Simulation summary

* Cu3Ir4Ge2 [No. 164]: MS0 (remark: doubtful: it includes the strain energy of another functional's geometry) formation energy -0.04 eV/atom
* NSe2O [No. 2], external pressure of 2 GPa: HSE06+D3(BJ) lowest optical phonon at the zone centre (negative if imaginary) 44.14 cm⁻¹
* MgCaZn3Te5 [No. 44]: HSE06 calculated smallest direct gap 2.325 eV, hole mass (harmonic mean over directions) 0.703 m_e
* LaCaSi4 [I-4m2], on the lattice of SrCaSi4: HSE06 density of states within about 0.2 eV of the Fermi level 0.305 states/eV per atom
* W2Mo2Te5SSe2 [No. 6]: r2SCAN+rVV10 density 8.159 g/cm³, mean distance to the nearest neighbour 2.581 Å, lattice constant a 5.941 Å, lattice constant b 3.435 Å, lattice constant c 13.98 Å, β of the conventional cell 98.09 °
* SrTiN2 [No. 166]: PET-MAD-S 1.6 (machine-learned potential) elastic constant C44 126.8 GPa, Poisson's ratio (Hill average) 0.208, longitudinal speed of sound in a polycrystal 7.949 km/s, transverse speed of sound in a polycrystal 4.828 km/s, elastic Debye temperature 679.1 K
* AgPbBr3 [No. 6], (001) in-plane biaxial strain of -1.2%: r²SCAN lowest optical phonon at the zone centre (negative if imaginary) 18.33 cm⁻¹, mean electronic relative permittivity 4.107, long-wavelength refractive index (mean over directions) 2.027
* Cu2HgGeS2Se2 [No. 42]: HSE06 mean electron effective mass 0.11 m_e
* FrInO2 [No. 122], -1% [100] uniaxial strain: PBEsol static dielectric constant 13.5
* Mg3Hg3Se5Te [No. 156]: AM05 calculated band gap 0.00 eV
* In3Ga3SeS2Te3 [No. 1]: LDA volume 26.3 Å³/atom
* In5PBi2Sb2 [C2/m]: r²SCAN density of states within about 0.2 eV of the Fermi level 0.384 states/eV per atom
* Sc2InAlN4 [No. 99]: PET-OMat-S (machine-learned potential) formation energy -1.12 eV/atom
* LiSc2O3H [Immm]: r²SCAN calculated band gap 2.03 eV
* TiCu3 [No. 59], -1.5% [100] uniaxial strain: HSE12 calculated band gap 0.00 eV
* MgVO3 [No. 63], biaxially strained by +1.6% in the (100) plane, cell otherwise fixed: PBEsol net magnetic moment 0.20 μB/atom
* CsSnFBr2 [No. 11], external pressure of 1.5 GPa: BEEF-vdW volume 31.9 Å³/atom
* B4P2AsSb [No. 115], -1.5% [001] uniaxial strain: PBEsol energy relative to the unstrained cell 2.394 meV/atom, uniaxial stress, positive in tension -3.724 GPa
* Ti2Ni [I4/mmm]: PET-OMat-S (machine-learned potential) volume 14.6 Å³/atom; vs experimental value: Ti2Ni (Fd-3m): volume = 14.94 Å³/atom (diffraction)
* Ta5In3 [No. 65]: optPBE-vdW calculated band gap 0.00 eV
* AgAlSiSe4 [I-4]: HSE06+BSE refractive index at 589 nm with excitons 2.836
* Ti2PdN [R-3m]: PBEsol formation energy -1.27 eV/atom
* YRuAl [No. 187]: PET-OMAD-S (machine-learned potential) formation energy -0.39 eV/atom
* Lu2OSeF2 [No. 166]: MS1 calculated band gap 3.16 eV
* VCu3 [No. 221], same cell size and shape as VIr3: optB88-vdW lowest optical phonon at the zone centre (negative if imaginary) 119.4 cm⁻¹
* VAu7 [No. 225]: HSE06 (remark: without LO-TO splitting) highest zone-center phonon frequency 168 cm-1
* Si2STe2Se [No. 8]: r2SCAN+rVV10 volume 31.1 Å³/atom
* CdZn2O3 [No. 36]: PBEsol volume 13.1 Å³/atom
* Sr3P2 [No. 164]: HSE06 calculated band gap 1.18 eV
* CaPdBi2O6 [No. 146]: r²SCAN static dielectric constant 40.6
* SmTlSe2 [No. 166]: HSE06 net magnetic moment 1.30 μB/atom
* Cd4In6O12Te [I-43m]: PBEsol volume 19.9 Å³/atom